First-principles data

HfTaN (space group No. 157), in the TaNbN lattice
functional: LDA
DOS near E_F (about ±0.2 eV): 0.395 states/eV per atom

Ge5Si11 (space group No. 6), +0.5% equibiaxial strain in (001)
functional: PBE+rVV10L
effective mass of electrons: 0.27 m₀

Hf2Ti2CrC5 (space group R-3m), +1% biaxial strain in the (0001) plane
functional: PBEsol
remark: doubtful
DOS near E_F (about ±0.2 eV): 0.283 states/eV per atom

CrLiAsBr (space group No. 156), in the LiCrAsI lattice
functional: PBE
frequency of the lowest Γ-point optical mode (negative values denote imaginary frequencies): 68.47 cm⁻¹

Mn2CoPd (space group P4/mmm)
functional: PBE
DOS near E_F (about ±0.2 eV): 0.461 states/eV per atom
average Fermi velocity: 3.694 10⁵ m/s
maximum atom-resolved spin moment: 3.531 Bohr magnetons

Zn3FeC4 (space group No. 71), under 4 GPa
functional: PBEsol
DOS near E_F (about ±0.2 eV): 0.287 states/eV per atom

Ta2O5 (space group No. 65), uniaxial strain ε = -0.8% along [001]
functional: PBE
remark: without LO-TO splitting
highest Γ-point phonon frequency: 833 cm⁻¹

Ti2HfBa3O9 (space group No. 123), shear strain of +4.5% between the [100] and [001] directions
functional: PBEsol
theoretical direct band gap: 1.757 eV

ZrTiSe4 (space group P2/c)
functional: PBEsol
mean atomic volume: 23 Å^3/atom
experimental value: ZrTiSe4 (P2/m): volume = 23.13 Å³/atom (diffraction)

Zn3SeTe2 (space group No. 119)
functional: PBEsol
orientationally averaged effective hole mass (harmonic average): 0.185 m₀

Mg3P2 (space group No. 164)
functional: PBEsol
E_f: -0.6 eV/atom
experimental value: Mg3P2 (Ia-3): formation enthalpy = -464.42 kJ/mol (298 K)

K3MgMn2F9 (space group P4/mmm)
functional: r2SCAN
maximum atom-resolved spin moment: 4.620 Bohr magnetons

B2 MnNi, under 4 GPa
functional: r2SCAN
mean atomic volume: 12 Å^3/atom
experimental value: MnNi (Pm-3m) at ambient pressure: volume = 13.23 Å³/atom (diffraction)

CrSb2 (space group No. 34), uniaxial strain ε = -3.6% along [010]
functional: revTPSS
DOS near E_F (about ±0.4 eV): 0.310 states/eV per atom
maximum atom-resolved spin moment: 2.548 Bohr magnetons
experimental value: unstrained CrSb2 (orthorhombic marcasite, Pnnm): ordered moment = 1.9 μB (for Cr, neutron diffraction)

NiCo3Si8 (space group No. 65)
functional: SevenNet-l3i5 (machine-learned potential)
E_f: -0.5 eV/atom

AlGa3PAs3 (space group No. 38), uniaxial strain ε = +0.8% along [010]
functional: LDA
orientationally averaged effective hole mass (harmonic average): 0.142 m₀
strain energy E_s: 0.538 meV atom⁻¹
uniaxial stress (tension positive): 0.981 GPa